crystal  space group  case  functional  remark  result  experiment
rocksalt barium selenide  Fm$\bar{3}$m  -  LDA (VWN)  -  calculated E$_{gap}$ 1.80 eV  band gap 3.7 eV
MoCu  P4/mmm  -  GGA-PBEsol  -  electronic density of states near the Fermi level (within about 0.2 eV) 0.654 states/eV per atom; avg. Fermi velocity v$_{F}$ 5.702 10⁵ m/s; direction-averaged Drude plasma frequency 7.649 eV; free-carrier plasma energy in the ab plane 8.774 eV; intraband plasma energy for polarisation parallel to the c axis 4.641 eV; ⟨ρλ⟩ (orientational average) 5.983 10⁻¹⁶ Ω m²  -
Al$_{3}$P$_{2}$As  P3m1  -  GGA-PBE  -  transverse sound velocity v$_{t}$ of the polycrystalline aggregate 4.001 km/s; Debye characteristic temperature from elastic data 474.1 K  -
wurtzite silicon carbide  -  +2.25% shear strain between [0001] and [11-20]  r²SCAN+rVV10  -  calculated E$_{gap}$ 2.56 eV  unstrained SiC (2H, P63mc): band gap 3.35 eV (indirect)
W4Ti  R-3m  -  GGA-PBEsol  -  ρ$_{0λ}$ within the basal plane 10.27 10⁻¹⁶ Ω m²; out-of-plane (c-axis) ρλ product 14.21 10⁻¹⁶ Ω m²; ν (Hill average) 0.313; polycrystalline longitudinal sound velocity 5.096 km/s; transverse sound velocity v$_{t}$ of the polycrystalline aggregate 2.658 km/s; Debye characteristic temperature from elastic data 354.7 K  -
ZnInGaSe$_{4}$  I$\bar{4}$  -  LDA  -  bulk elastic modulus 45 GPa  -
cubic potassium silicofluoride  -  at 12 GPa  GGA-PBEsol  -  calculated direct band gap 8.822 eV  K2SiF6 (Fm-3m) at ambient pressure: optical gap 9.6 eV (powder, 7.3 K, exciton peak in synchrotron VUV luminescence excitation spectrum)
NbHfCN  P4/mmm  -  GGA-PBEsol  -  resistivity ρ at 300 K 17.5 uOhm cm  -
K4BrF3  Pm-3m  -  GGA-PBEsol  doubtful: the cell and its end members may not have kept one structure  ΔH$_{mix}$ relative to KF (Fm$\bar{3}$m) and KBr (Fm$\bar{3}$m) 162.9 meV/atom  -
rock-salt SrS  Fm-3m  -1% uniaxial strain along [001]  LAK  doubtful  electron effective mass 0.44 m_e  -
TiWC  I-4m2  -  GGA-PBEsol  -  cell volume per atom 12.6 Å³ per atom  -
In2AlPAs2  I-4m2  -  SevenNet-0 (machine-learned potential)  without LO-TO splitting  maximum zone-center phonon frequency (no LO-TO splitting) 332 cm⁻¹  -
Ga3NP2  P3m1  -  PET-OMAD-S (machine-learned potential)  -  formation energy -0.26 eV per atom  -
body-centered cubic barium metal  -  at 4.5 GPa  revPBE  -  avg. Fermi velocity v$_{F}$ 4.506 10⁵ m/s; direction-averaged Drude plasma frequency 3.825 eV; ⟨ρλ⟩ (orientational average) 16.57 10⁻¹⁶ Ω m²  -
fluorite-type SnO2  Fm-3m  -  GGA-PBEsol  doubtful: the gap is so narrow that the bands may be crossed or inverted  calculated direct band gap 1.501 eV  SnO2 (rutile, P42/mnm): band gap 3.8 eV (powder, UV-vis-NIR diffuse reflectance)
GaAs (gallium(III) arsenide)  -  -3% biaxial strain in the (001) plane, other dimensions held  GGA-PBEsol  -  E(ε) − E(0) 23.36 meV/atom; average in-plane stress (σ$_{xx}$ + σ$_{yy}$)/2 (tensile > 0) -5.591 GPa  -